selenium in C2; DFT (PBE); atomic volume 30 A^3/atom; vs observed: Se (P21/c): volume = 29.25 Å³/atom (150 K, diffraction)
Li<sub>6</sub>MnCl<sub>8</sub> (lithium manganese chloride) in Fm-3m; r2SCAN+rVV10; atomic volume 18 A^3/atom
Ti<sub>3</sub>Pt<sub>3</sub>Ge<sub>2</sub>Si in I-4m2; PET-OMat-S+D3(BJ) (machine-learned potential); atomic volume 17 A^3/atom
Li<sub>4</sub>La<sub>4</sub>Si<sub>5</sub>Ge in Cm; PET-MAD-S 1.6 (machine-learned potential); atomic volume 21 A^3/atom
TaVC<sub>2</sub> (tantalum vanadium carbide) in P4/mmm; PET-OMAD-S (machine-learned potential); atomic volume 10 A^3/atom
HfNbSe<sub>4</sub> (hafnium niobium selenide) in P2/m; PBE+D3(BJ); atomic volume 22 A^3/atom
Li2Zn2PAs in R3m; DFT (PBE); atomic volume 17 A^3/atom
B<sub>2</sub>PN in Cm; MACE-MPA-0 (machine-learned potential); atomic volume 9 A^3/atom